Simulation summary

HfZrO4 (P-4m2), +0.8% biaxial strain in the (001) plane / GGA-PBE / conduction-band effective mass 0.86 m_e
Li₃SbNi₂O₆ (C2/c) / GGA-PBEsol (remark: doubtful: the gap is so narrow that the bands may be inverted) / conduction-band effective mass 0.57 m_e
Sn7ZnO8 (Pmm2), -1.5% biaxial strain in the (001) plane / PBE+D3(BJ) / conduction-band effective mass 0.37 m_e
MgP₂SnS₆, nanosheet / GGA-PBEsol / conduction-band effective mass 0.69 m_e
Ge₃Si₃N₈ (C2), +1.2% axial strain in the [001] direction / GLLB-SC / conduction-band effective mass 0.36 m_e
ZrO2 (Pca21) / DFT-LDA (remark: doubtful) / conduction-band effective mass 1.81 m_e
Pb₃HfTi₂O₉ (lead hafnium titanium oxide) (Cmmm) / mBJ (remark: doubtful) / conduction-band effective mass 1.20 m_e
strontium zinc tungstate (P2₁/c) / GGA-PBEsol (remark: doubtful) / conduction-band effective mass 1.86 m_e
GeSi7 (R3m), -1.6% biaxial strain in the (0001) plane / GGA-PBEsol (remark: doubtful: the gap is so narrow that the bands may be inverted) / conduction-band effective mass 0.27 m_e
cubic strontium titanium trioxide, under biaxial strain of +1.5% in the (001) plane, other dimensions fixed / r²SCAN / conduction-band effective mass 0.63 m_e; vs expt.: SrTiO3 (Pm-3m): electron mass 1.5 mₑ (a cyclotron mass, at a low temperature, by quantum oscillations, on electron-doped single crystals)
ZrSiC₂ (P6₃mc) / GLLB-SC / conduction-band effective mass 0.53 m_e
AlBP2 (Pmm2) / rev-vdW-DF2 / conduction-band effective mass 0.43 m_e